Fe2CoPdNi4 (Pmmm), -1.5% uniaxial strain along [010] by PBEsol -> volume 11.2 Å^3/atom
HfZrO₄ (HZO) (P4/mmm), pressure: 8 GPa by PBE -> volume 10.7 Å^3/atom
beta-Ge3N4 (P63/m) by PBEsol -> volume 12.6 Å^3/atom
Y4AsO4Cl (P2/m), -0.5% uniaxial strain along [010] by MACE-MPA-0+D3(BJ) (machine-learned potential) -> volume 17.1 Å^3/atom
IrPdGeSi (Pm) by LDA -> volume 14.7 Å^3/atom
Y₂ScGaN₄ (R3̄m), uniaxially strained by -3% along [11̄00] by PBEsol -> volume 12.2 Å^3/atom
Fe₇Ni (Im3̄m), uniaxially strained by -1.5% along [110] by EAM (force field) -> volume 11.6 Å^3/atom
TiTa₂Si₆ (C222) by PBEsol -> volume 14.1 Å^3/atom
CaAgGe (P6̄2m), +1.5% (0001) biaxial strain by SevenNet-l3i5 (machine-learned potential) -> volume 22.3 Å^3/atom
In₅P₄Sb (R3m), +1% (112̄0) biaxial strain by PBEsol -> volume 27.4 Å^3/atom
InAlAsSb (Pm) by PET-MAD-S 1.6 (machine-learned potential) -> volume 28.7 Å^3/atom
LaSc₂S₄Cl (P4/mmm) by r2SCAN -> volume 28.7 Å^3/atom
Hg₅S₃SeTe (Imm2) by Stillinger-Weber (force field) -> volume 27.2 Å^3/atom
pyrargyrite (silver thioantimonite), -2.4% (0001) biaxial strain by LDA -> volume 20.3 Å^3/atom; vs experimental value: unstrained Ag3SbS3 (R3c): volume 21.94 Å³/atom (diffraction)
CoNiSn₂ (Pnnm) by PBEsol -> volume 16.6 Å^3/atom
simple cubic antimony by RPBE+D3 -> volume 29.3 Å^3/atom; vs experimental value: volume 31.55 Å³/atom (diffraction)
ZrMoS₅ (I4mm), pressure: 2 GPa by PBEsol -> volume 33.2 Å^3/atom
ZnCdSn₂O₆ (R3) by PW91+U -> volume 12.4 Å^3/atom
Ge2Si3 (R-3m), +4.5% biaxial strain in the (11-20) plane by GFN1-xTB (tight binding) -> volume 24.3 Å^3/atom
GaAlAs₂ (P4/mmm) by PBEsol -> volume 18.4 Å^3/atom
SrPbHf₂O₆ (I4mm) by MACE-MPA-0 (machine-learned potential) -> volume 14.4 Å^3/atom
MgZn₄O₅ (R3m), +1% (101̄0) biaxial strain by rigid-ion Morse (force field) -> volume 11.8 Å^3/atom
NiAs-type NbS (P63/mmc) by PBEsol -> volume 15.1 Å^3/atom; vs experimental value: volume 15.42 Å³/atom (diffraction)
AlB2-type ZrB2 (P6/mmm) by PBE -> volume 10.3 Å^3/atom; vs experimental value: volume 10.18 Å³/atom (diffraction)
PtCuNi (F4̄3m) by MACE-MPA-0 (machine-learned potential) -> volume 15.0 Å^3/atom
Pb2ZrTiO6 (Pmm2), +2.25% biaxial strain in the (010) plane by PBEsol -> volume 14.0 Å^3/atom
TaW₂Mo (P2/m) by PBE -> volume 16.4 Å^3/atom
hexagonal gadolinium oxide (P3̄m1) by PBEsol -> volume 13.9 Å^3/atom; vs experimental value: Gd2O3 (Ia-3): volume 15.70 Å³/atom (diffraction)
Ga₂AlN₃ (P6₃mc), -3% (101̄0) biaxial strain by MACE-MPA-0 (machine-learned potential) -> volume 10.9 Å^3/atom
Au₂AsCl (R3m) by PBE -> volume 24.8 Å^3/atom
Heusler TiFe₂Sn by PET-OMat-S (machine-learned potential) -> volume 13.8 Å^3/atom; vs experimental value: volume 14.01 Å³/atom (diffraction)
Zr₂V (P6̄m2) by PW91 -> volume 20.0 Å^3/atom